{"compound": "trigonal ZrSnS4", "space_group": "P-3m1", "method": "DFT-LDA", "remark": "doubtful: it includes the strain energy of another functional's geometry", "formation energy [eV/atom]": -1.11}
{"compound": "Al", "space_group": "Fm-3m", "method": "PBEsol+SOC", "average volume per atom [Å³ per atom]": 16.1, "experiment": "volume = 16.41 Å³/atom (diffraction)"}
{"compound": "HfTiO4", "space_group": "P2/c", "system": "+0.8% biaxial strain in the (001) plane", "method": "PET-OMat-S (machine-learned potential)", "strain energy [meV atom⁻¹]": 1.516, "mean in-plane stress (negative in compression) [GPa]": 2.654}
{"compound": "CdSmPd", "space_group": "P-62m", "method": "DFT (PBEsol)", "ρ [g/cm3]": 9.190, "mean NN distance [angstrom]": 2.891, "unit-cell parameter a [angstrom]": 7.492, "lattice constant c [angstrom]": 4.117, "average of the 11 shortest interatomic distances from the Sm site [angstrom]": 3.218}